Calculated properties

- ordered Zn1.5Cd0.5AlPN4 (P1, triclinic): DFT (PBEsol) shear sound speed (polycrystalline) 4.285 km s⁻¹, θD from elastic constants 644.1 K
- ScFe (Pm-3m, cubic): DFT (r2SCAN) ρ_calc 4.915 g/cm³, average nearest-neighbor distance 2.807 Å, unit cell dimension a 3.241 Å, average distance from the Fe site to its 8 nearest neighbors 2.807 Å
- ZrNb2ReS8 (P3m1), +1.6% biaxial strain in the (0001) plane, other dimensions held: HSE06+D3(BJ) calculated Eg 0.00 eV
- GaAl5As6 (C222, orthorhombic): DFT (r2SCAN) bulk modulus K 76 GPa
- ordered Li0.5Na0.5NbO3 (Pmm2, orthorhombic): hybrid DFT (HSE06) calculated minimum direct band gap 3.434 eV
- AuAgCl6 (P312, trigonal), shear strain of +3.38% between the [0001] and [1-100] directions: MACE-MPA-0 (machine-learned potential) lowest zone-centre optic mode frequency (negative when imaginary) 57.23 1/cm
- ordered PbMgS1.5Se0.5 (R-3m, rhombohedral): DFT (PBEsol) (remark: doubtful: the gap is so narrow that the bands may be inverted) hole conductivity effective mass (directional harmonic mean) 0.292 mₑ
- Ag2ZnPbS4 (I-42m, tetragonal), at 3 gigapascals: DFT (PBEsol) calculated Eg 0.00 eV
- PdAuIn4 (P4/mmm): HSEsol single-crystal elastic constant C33 129.2 GPa, single-crystal elastic constant C44 40.20 GPa, Poisson's ratio from the Hill-averaged bulk and shear moduli 0.326, vL (polycrystal) 3.788 km s⁻¹, shear sound speed (polycrystalline) 1.923 km s⁻¹, θD from elastic constants 229.3 K
- CaSc2Ni3 (P4/mmm, tetragonal): hybrid DFT (HSE06) calculated Eg 0.00 eV
- Ga3AlP4 (P-4m2), +0.75% biaxial strain in the (001) plane: DD-r²SCANH calculated minimum direct band gap 2.259 eV
- CaMn2Sn2 (I4/mmm, tetragonal), in the BaMn2Sn2 lattice: DFT (LDA) electronic density of states near the Fermi level (within about 0.2 eV) 0.516 states/eV per atom, maximum atom-resolved spin moment 3.314 Bohr magnetons
- Cu4SeO (P-43m, cubic): MACE-MPA-0+D3(BJ) (machine-learned potential) V/N 17.0 A^3/atom
- CaRh2GaSi (I4mm, tetragonal), at 5 gigapascals: DFT (r2SCAN) (remark: without LO-TO splitting) ω_max(Γ) 391 1/cm
- Ba2CuAgCd2S5 (Cm, monoclinic), biaxially strained by +0.75% in the (001) plane: hybrid DFT (HSE06) calculated Eg 2.00 eV
- ordered Cd0.5Zn0.5Se0.75Te0.25 (Pm, monoclinic), shear strain of +4.5% between the [001] and [010] directions: HLE16 calculated minimum direct band gap 1.779 eV
- VGa (P2_1/m, monoclinic): hybrid DFT (HSE06) V/N 13.8 A^3/atom
- NaInZrF6 (P312, trigonal): hybrid DFT (HSE06) calculated minimum direct band gap 5.653 eV, GH 7.10 GPa, Hill Young's modulus EH 19.03 GPa, single-crystal elastic constant C11 38.27 GPa, single-crystal elastic constant C12 22.37 GPa, single-crystal elastic constant C13 12.96 GPa
- Ti6Cd2Cu (Fmmm), +1.5% uniaxial strain along [010]: DFT (r2SCAN) V/N 17.2 A^3/atom
- W2IrPt (Cmmm, orthorhombic): HISS (remark: doubtful) ⟨vF⟩ 6.321 10⁵ m/s
- wurtzite aluminum arsenide (P6_3mc, hexagonal), at 1 gigapascals: GFN1-xTB (tight binding) V/N 21.4 A^3/atom [experiment: AlAs (F-43m) at ambient pressure: volume = 22.67 Å³/atom (diffraction)]
- HfPb2GeO8 (Imm2): LAK hole conductivity effective mass (directional harmonic mean) 1.701 mₑ
- CaIrGaSi (R3m, rhombohedral): PET-OMAD-S (machine-learned potential) lowest zone-centre optic mode frequency (negative when imaginary) 117.8 1/cm
- Ta3HfC4 (Pmmm, orthorhombic): PET-MAD-S 1.6 (machine-learned potential) bulk modulus K 249 GPa